DFT results

The (130) surface of Ni3InC in Cmcm was studied in r²SCAN, where its DFT-r2SCAN adsorption energy of atomic hydrogen equals -0.35 eV.
Within r2SCAN+U, Cr<sub>5</sub>IrO<sub>24</sub>Ta<sub>6</sub>(2 0 -1) in P2/m (on: cation) is found to have an adsorption energy for H<sub>2</sub>O bound to a cationic metal or metalloid centre of -1.58 eV, an adsorption energy for NH<sub>3</sub> bound to a cationic metal or metalloid centre of -2.45 eV and an adsorption energy difference (H<sub>2</sub>O minus NH<sub>3</sub>) at a metal or metalloid cation site of 0.86 eV.
Within r2SCAN+U, Co<sub>5</sub>Ni<sub>10</sub>O<sub>16</sub> in R-3m is found to have a modulus of rigidity (G) of 96 GPa and a Young's modulus of elasticity of 248 GPa.
magnesium antimonate (MgSb<sub>2</sub>O<sub>6</sub>) in P4<sub>2</sub>/mnm was studied in r²SCAN, where its ΔE<sub>f</sub> equals -2.0 eV per atom. Measurements on it find a formation enthalpy of -1733 kJ/mol (at 298 K, from the Gibbs energy and entropy).
Within r²SCAN, NbTaW<sub>2</sub>(2 1 1) in Fm-3m is found to have a work function of 4.0 eV.
B<sub>28</sub>LiN<sub>28</sub> in P2/m was studied in r2SCAN+rVV10 (remark: the magnetic order is undecided), where its maximum local magnetic moment equals 0.08 μB and its μ<sub>0M</sub> equals 0.02 T.
A neutral O-site vacancy (V<sub>O</sub>) in AlFeLi<sub>2</sub>O<sub>4</sub> in I-4 (O-rich) was studied in r2SCAN+U, where its ΔE<sub>f</sub> equals 5.9 eV.
Pd<sub>16</sub>Sc<sub>6</sub>Sn<sub>7</sub> in Fm-3m was studied in r²SCAN, where its average volume per atom equals 18 Å3/atom.
Within HSE, BiGaS<sub>3</sub> in P-3m1 is found to have a calculated band-gap energy of 1.0 eV.
Within r²SCAN, C<sub>2</sub>CeNZr<sub>2</sub> in P4/nmm is found to have an incompressibility of 183 GPa.
Within DD-RSH-CAM, Mg<sub>11</sub>Al<sub>2</sub>O<sub>2</sub>(NH)<sub>2</sub>(CN<sub>2</sub>)<sub>9</sub>Cl<sub>2</sub> in P-3m1 is found to have a calculated E<sub>g</sub> (DD-RSH-CAM) of 2.29 eV.
Within r²SCAN, Cd<sub>11</sub>HLi<sub>18</sub>S<sub>39</sub>SbSn<sub>9</sub>(0 0 1) in P1 is found to have a surface energy γ of 0.5 J m⁻².
Within r2SCAN+rVV10, As<sub>4</sub>Se<sub>8</sub>Si in F-43m is found to have a density ρ of 4.91 g/cc, an energy relative to the most stable decomposition products of 49 meV atom⁻¹ and a cohesive energy of 3.15 eV per atom.
Within r²SCAN, CsSe<sub>6</sub>Zr<sub>3</sub>(0 0 1) in C2/m is found to have a r2SCAN molecular adsorption energy of H<sub>2</sub> of -0.07 eV.
Within r2SCANh, Nb<sub>3</sub>O<sub>10</sub>Sr<sub>2</sub>Tl in P4/mmm is found to have an average volume per atom of 15 Å3/atom.
CsMoO<sub>7</sub>Tc in Pma2 was studied in r2SCAN+U+rVV10, where its ΔE<sub>f</sub> equals -1.8 eV per atom.
AlBaO<sub>6</sub>PbTa(2 1 1) in F-43m was studied in r²SCAN, where its surface energy γ equals 1.2 J m⁻².
Within r²SCAN, Be<sub>13</sub>Sb in Fm-3c is found to have a total magnetic moment per atom of 0.0 μ_B/atom.
Ag<sub>3</sub>O<sub>7</sub>S<sub>2</sub> in P-1 was studied in r²SCAN, where its average volume per atom equals 14 Å3/atom.
Within r²SCAN, the (11-1) surface of Na2Zn3O2Se2 in C2/c is found to have a surface energy γ of 0.5 J m⁻².
Within r2SCAN+rVV10, ZnSeO3 in Pnma is found to have a calculated smallest valence-to-conduction band separation at the same k-point of 4.38 eV.
GeHf<sub>2</sub>O<sub>8</sub>Pb in I-42m was studied in r²SCAN, where its incompressibility equals 193 GPa.
Mo<sub>5</sub>O<sub>2</sub>S<sub>8</sub> in Cmcm was studied in r²SCAN, where its total magnetic moment per atom equals 0.0 μ_B/atom.
Within r²SCAN, the (1 0 0) face of gallium(II) oxide (GaO) in Pnnm (on: cation) is found to have an adsorption energy for NH<sub>3</sub> bound to a cationic metal or metalloid centre of -1.18 eV.
Within r²SCAN, spinel AlO<sub>4</sub>V<sub>2</sub> in Fd-3m is found to have a modulus of rigidity (G) of 92 GPa and a Young's modulus of elasticity of 242 GPa.
Within r²SCAN, LiHgAl3Si3O12 in P-1 is found to have an average volume per atom of 13 Å3/atom.
CLa<sub>2</sub>Pt in Cmcm was studied in r²SCAN, where its average volume per atom equals 23 Å3/atom.
Within r²SCAN, monoclinic double perovskite NbO<sub>6</sub>ScSr<sub>2</sub>(1 0 0) is found to have a surface energy γ of 1.3 J m⁻².
Al<sub>2</sub>O<sub>3</sub>PbSr<sub>2</sub> in R32 was studied in r2SCANh, where its total magnetic moment per atom equals 0.0 μ_B/atom.
Within r²SCAN, CsCu<sub>3</sub>K<sub>2</sub>P<sub>2</sub> in R-3m is found to have an incompressibility of 28 GPa.
glaserite-type thallous molybdate was studied in r²SCAN, where its total magnetic moment per atom equals 0.0 μ_B/atom.
Within r²SCAN, B<sub>2</sub>C<sub>2</sub>Mg in Pnnm is found to have a total magnetic moment per atom of 0.0 μ_B/atom.